Calculated properties

* Al3As2Sb (Imm2, no. 44): PBE0 calculated bandgap 2.5 eV
* ordered InAs0.25Sb0.75 (R3m, no. 160): LAK calculated bandgap 0.0 eV
* α-BeI2: PBEsol+D3(BJ)+SOC calculated bandgap 3.4 eV
* anatase (TiO2): GGA-PBEsol calculated bandgap 2.1 eV [experiment: band gap = 3.2 eV (anatase)]
* hafnium zirconium carbide Hf2ZrC3 (C2/m, no. 12): revTPSS calculated bandgap 0.0 eV
* antiperovskite PbCa3O (Pm-3m, no. 221), +2% strain along the [110] axis, no transverse cell relaxation: r2SCAN+rVV10 (remark: doubtful: the gap is so narrow that the bands may be crossed or inverted) calculated bandgap 0.1 eV
* wurtzite GaP (P6_3mc, no. 186), biaxially strained by -0.5% in the (0001) plane: RPBE calculated bandgap 1.4 eV [experiment: GaP (P63mc): band gap = 2.19 eV (nanostructure, film, 10 K, photoluminescence excitation)]
* In2GaAl2N5 (R3m), +1.2% biaxial strain in the (0001) plane: GGA-PBEsol calculated bandgap 0.7 eV
* Ge3Si (R3m), +2.4% shear strain between [0001] and [11-20]: GFN1-xTB (tight binding) (remark: doubtful: the gap is so narrow that the bands may be crossed or inverted) calculated bandgap 0.1 eV
* Co3Pt2Si10 (I4/mmm), -1.5% biaxial strain in the (100) plane, other dimensions held: GGA-PBEsol calculated bandgap 0.0 eV
* bismuth ruthenium iron oxide Bi2RuFeO6 (C2/m, no. 12): HSE calculated bandgap 0.0 eV
* ferroelectric NbLiO3 (R3c, no. 161), biaxially strained by +2.4% in the (11-20) plane, cell otherwise fixed: GGA-PBE calculated bandgap 3.5 eV [experiment: unstrained NbLiO3 (R3c): optical gap = 3.85 eV (single crystal, congruent composition, absorption edge at 322 nm)]
* In3SbP2 (I-4m2, no. 119): r²SCAN calculated bandgap 0.3 eV
* delafossite CuLaO2: HSE06+D3(BJ) calculated bandgap 3.9 eV
* TiCaO2S (P3m1, no. 156), keeping the CaTiO2Se lattice: r²SCAN calculated bandgap 1.4 eV
* InBC (P63/mmc): GGA-PBEsol calculated bandgap 0.0 eV
* MoNb3S4Se4 (Pm, no. 6): optB88-vdW calculated bandgap 0.0 eV
* hafnium oxide HfO2 (P-3m1, no. 164), shear strain of +3.6% between the [11-20] and [0001] directions: HSE06@PBE calculated bandgap 6.3 eV [experiment: unstrained HfO2 (monoclinic, P21/c): band gap = 5.8 eV]
* 2H-WSe2 (P63/mmc), +4.5% biaxial strain in the (0001) plane: GW (G₀W₀@PBE) (remark: doubtful) calculated bandgap 0.9 eV [experiment: unstrained WSe2 (P63/mmc): band gap = 1.2 eV (indirect)]
* ordered MoS0.5Se1.5 (P-6m2, no. 187), biaxially strained by -1.5% in the (0001) plane: GW (G₀W₀@PBE) calculated bandgap 0.8 eV
* aluminum nitride AlN (Fm-3m, no. 225): HSE06@PBE calculated bandgap 5.8 eV [experiment: AlN (2H, P63mc): band gap = 6.2 eV (direct)]
* ZrCrN2 (P-6m2): MS2 (remark: not the ground state) calculated bandgap 0.0 eV
* vanadium tantalum oxide VTaO4 (Cmmm, no. 65), under an applied pressure of 15 GPa: LDA calculated bandgap 0.0 eV
* CsCdAs3O6 (R3): PBE0@PBE calculated bandgap 4.6 eV
* Ba2CdGeO5 (Pmm2), at 12 GPa: r²SCAN calculated bandgap 0.0 eV
* Mo3C2P (R32, no. 155), biaxially strained by +2% in the (0001) plane, cell otherwise fixed: revPBE calculated bandgap 0.0 eV
* ordered Ge0.5Si0.5O2 (C222_1, no. 20): HSE calculated bandgap 6.3 eV
* ordered Mg0.5Cd0.5Se0.5Te0.5 (Pmm2, no. 25), keeping the MgZnSeTe lattice: HSE calculated bandgap 2.4 eV
* Ir2RhNiAl4 (P4mm), +1.5% biaxial strain in the (001) plane: GGA-PBE calculated bandgap 0.0 eV
* zirconium niobium aluminum carbide ZrNb3Al2C2 (P3m1, no. 156): SCAN calculated bandgap 0.0 eV
* gallium oxide Ga3O4 (Imma, no. 74), keeping the Al3O4 lattice: r2SCAN+rVV10 calculated bandgap 0.0 eV
* strontium zinc silicide SrZnSi3 (I4mm, no. 107), keeping the SrAuSi3 lattice: GGA-PBE calculated bandgap 0.0 eV